MgYAu4 (#216) was studied in BEEF-vdW, where its lowest optical phonon frequency at Γ (imaginary shown as negative) equals -35.28 cm-1.

Ba2PbF6 (Immm) (+0.8% biaxial strain in the (010) plane) was studied in SevenNet-l3i5+D3(BJ) (machine-learned potential) (remark: without LO-TO splitting), where its highest phonon wavenumber at q = 0 (without LO–TO splitting) equals 303 cm-1.

Lu2PdZnO6 (#148) was studied in BEEF-vdW, where its average volume per atom equals 12 Å³/atom.

Within DFT-r2SCAN, GaAl4N2As3 (#160) (+0.75% biaxial strain in the (0001) plane) is found to have an average volume per atom of 18 Å³/atom.

Within DFT-PBEsol, Sc3Cu2Al (P4/mmm) is found to have a basal-plane ρλ of 11.94 10⁻¹⁶ Ω m², a c-axis resistivity scaling figure of merit (ρ_0λ) of 18.73 10⁻¹⁶ Ω m², a Poisson's ratio (Voigt–Reuss–Hill average) of 0.284, a polycrystalline longitudinal elastic wave velocity v_l of 5.758 km s⁻¹, a transverse wave speed c_T in a polycrystalline solid of 3.164 km s⁻¹ and a Debye temperature Θ_D from the average sound velocity of 405.7 K.

Within GFN1-xTB (tight binding), 3R-niobium disulfide (#160) (remark: doubtful: it relaxed to a cell whose proportions differ from the given one's by over 8%) is found to have a D(E) averaged from about 0.2 eV below to about 0.2 eV above E_F of 1.411 states/eV per atom and an average band velocity magnitude at E_F of 1.152 10⁵ m/s.

Within DFT-HSE06, cadmium gallate (#111) (+2.4% biaxial strain in the (001) plane, other dimensions held) is found to have a theoretical direct band gap of 2.983 eV. Experiment gives unstrained CdGa2O4 (Fd-3m) a band gap of 3.5 eV (powder, diffuse reflectance).

Within WC, ordered MgSb0.25As1.75 (#1) is found to have an average volume per atom of 28 Å³/atom.

Within PET-OMat-S (machine-learned potential), Fe5Sn (#164) is found to have an average volume per atom of 13 Å³/atom.

Within AM05, Ni4SnSiO8 (#216) (remark: doubtful: the gap is so narrow that the bands may be inverted) is found to have a harmonic average of the effective mass of holes over crystal directions of 1.694 m₀.

V5Mo2 (I4/mmm) (at 5 GPa) was studied in DFT-PBEsol, where its D(E) averaged from about 0.2 eV below to about 0.2 eV above E_F equals 1.140 states/eV per atom.

Cd2Mg3STe4 (#160) was studied in optPBE-vdW, where its ΔH_f equals -0.8 eV per atom.

Within PET-MAD-S 1.6 (machine-learned potential), Rb2SeCl4Br2 (#139) is found to have a bulk modulus of 14 GPa.

Within DFT-PBEsol, Zn4Te3O (#215) is found to have an average volume per atom of 23 Å³/atom.

CaIn3 (#221) was studied in MACE-MPA-0 (machine-learned potential), where its Voigt–Reuss–Hill shear modulus equals 18.09 GPa, its Young's modulus (Voigt–Reuss–Hill average) equals 45.20 GPa, its C11 equals 50.32 GPa, its C12 equals 19.94 GPa, its C44 equals 20.32 GPa and its Poisson's ratio (Voigt–Reuss–Hill average) equals 0.249.

Rb2CdO2 (#139) was studied in DFT-PBEsol, where its theoretical energy band gap equals 1.7 eV.

molybdenum monocarbide (#63) was studied in DFT-HSE06, where its D(E) averaged from about 0.2 eV below to about 0.2 eV above E_F equals 0.382 states/eV per atom and its average band velocity magnitude at E_F equals 7.338 10⁵ m/s.

Within RS-DDH, ScSbO4 (#65) (-1.6% uniaxial strain along [010]) is found to have a theoretical energy band gap of 3.8 eV.

Within rev-vdW-DF2, Ga3NP2 (Pmm2) is found to have a theoretical energy band gap of 0.0 eV.

Within DFT-HSE06, MgY3C (#221) (+3% uniaxial strain along [110]) (remark: without LO-TO splitting) is found to have a highest phonon wavenumber at q = 0 (without LO–TO splitting) of 323 cm-1.

ordered NbGa0.5Al1.5 (#166) was studied in DFT-r2SCAN, where its lowest optical phonon frequency at Γ (imaginary shown as negative) equals 101.6 cm-1.

ordered Ta0.5Nb0.5Ru (#74) was studied in TM, where its average volume per atom equals 16 Å³/atom.

Within DFT-PBEsol, PtCuAgSb (#216) is found to have a ΔH_f of 0.0 eV per atom.

PdAlTe4 (C2/m) (-2.4% biaxial strain in the (001) plane) was studied in DFT-HSE06, where its theoretical energy band gap equals 0.0 eV.